DFT results

MACE-MPA-0 (machine-learned potential) run on BiSbS3 (space group C2/m) (remark: doubtful: it includes the strain energy of another functional's geometry) finished: formation energy per atom = -0.21 eV atom⁻¹
PBE+U run on Co₃SnP₄O₁₆ (space group #6) finished: net spin moment = 0.12 μB/atom
rev-vdW-DF2 run on Sc₂Ge₃Te₆ (space group #160), +2% biaxial strain parallel to (0001), zero out-of-plane strain finished: mean NN distance = 2.860 angstrom, minimum first-shell distance around Ge = 2.807 angstrom, longest center-to-vertex distance in the Ge coordination polyhedron = 2.826 angstrom
GLLB-SC run on CuPt-ordered InGaP2 (space group R3m), +1.5% uniaxial strain along [0001] finished: theoretical E_g (direct) = 1.410 eV; vs lab value: unstrained InGaP2 (R3m): band gap 1.8 eV (spontaneously ordered sample, approximate value)
r2SCAN run on TaReSi (space group Ima2), +1.5% biaxial strain in the (100) plane, other dimensions held (remark: doubtful: a label or description may not fit the structure that was computed) finished: longest center-to-vertex distance in the Re coordination polyhedron = 3.057 angstrom
PBEsol run on Pb₂AlTaO₆ (space group #123) finished: elastic stiffness c13 = 118.1 GPa, elastic stiffness c33 = 300.6 GPa, elastic stiffness c44 = 108.7 GPa, ν (Hill average) = 0.258, longitudinal acoustic velocity (polycrystalline average) = 5.865 km s⁻¹, shear sound speed (polycrystalline) = 3.349 km s⁻¹
PBEsol run on Ti2CoNiSi2 (space group Amm2), -1.5% biaxial strain in the (010) plane finished: length of lattice vector a = 7.210 angstrom, cell parameter along the b axis = 10.53 angstrom, cell parameter along the c axis = 5.905 angstrom, theoretical density = 5.992 g cm⁻³, mean NN distance = 2.371 angstrom, minimum first-shell distance around Co = 2.287 angstrom
LDA run on HfMoN₂ (space group #164) finished: elastic stiffness c33 = 781.8 GPa, elastic stiffness c44 = 260.8 GPa, ν (Hill average) = 0.233, longitudinal acoustic velocity (polycrystalline average) = 7.173 km s⁻¹, shear sound speed (polycrystalline) = 4.232 km s⁻¹, Θ_D (elastic) = 637.5 K
optB88-vdW run on MoSTe (space group R3m) finished: average volume per atom = 22.1 Å³/atom
rigid-ion Morse (force field) run on manganese monoxide (space group #166), ε_[112̄0] = -2%, uniaxial finished: average volume per atom = 10.8 Å³/atom; vs lab value: unstrained MnO (Fm-3m): volume 10.99 Å³/atom (diffraction)
PBEsol run on CdHg₄Te₅ (space group #44) finished: formation energy per atom = -0.19 eV atom⁻¹
optB88-vdW run on In₂GaYN₄ (space group #6) finished: orientationally averaged effective hole mass (harmonic average) = 2.101 m0
r2SCAN run on Ta₄Si₃Ge (space group #47) finished: average volume per atom = 15.8 Å³/atom
rev-vdW-DF2 run on MoWSe2Te2 (space group P3m1) finished: formation energy per atom = -0.36 eV atom⁻¹
PBE+D3(BJ) run on W3TaS7Se (space group P3m1) finished: electronic density of states near the Fermi level (within about 0.4 eV) = 0.181 states/eV per atom
PBEsol run on In₂GaAlO₆ (space group #146), at p = 2 GPa finished: orientationally averaged effective hole mass (harmonic average) = 1.924 m0
PBEsol run on ScAlIn₂O₆ (space group #146), +2.4% equibiaxial strain in (101̄0) finished: theoretical E_gap = 2.38 eV
PBE0@PBE run on CaZnO₂ (space group #115), -1.5% equibiaxial strain in (001) finished: theoretical E_g (direct) = 4.340 eV
PET-OMAD-S+D3(BJ) (machine-learned potential) run on InGaPSb (space group P3m1), at 1.5 GPa finished: average volume per atom = 25.4 Å³/atom
PBEsol run on InBP₂ (space group #160), at p = 6 GPa finished: length of lattice vector a = 3.499 angstrom, cell parameter along the c axis = 18.79 angstrom, theoretical density = 4.690 g cm⁻³, mean NN distance = 2.084 angstrom, minimum first-shell distance around B = 1.914 angstrom, longest center-to-vertex distance in the B coordination polyhedron = 2.098 angstrom
PBE run on LaAgO2 (space group P-6m2), -1.5% biaxial strain in the (0001) plane finished: theoretical E_gap = 0.00 eV
rVV10 run on Y₂Ge₂Te₅ (space group #156), P3m1 chemical order, 36% hetero-pairs finished: electronic density of states near the Fermi level (within about 0.4 eV) = 0.226 states/eV per atom, energy measured from that of the P3̄m1 ordering with an unlike-pair fraction of 29% = 12.55 meV/atom
MACE-MPA-0 (machine-learned potential) run on cubic perovskite barium ruthenate finished: average volume per atom = 13.4 Å³/atom; vs lab value: BaRuO3 (R-3m): volume 13.78 Å³/atom (diffraction)
r2SCAN run on Ga4BiAs2Sb (space group Pmm2) finished: average volume per atom = 26.4 Å³/atom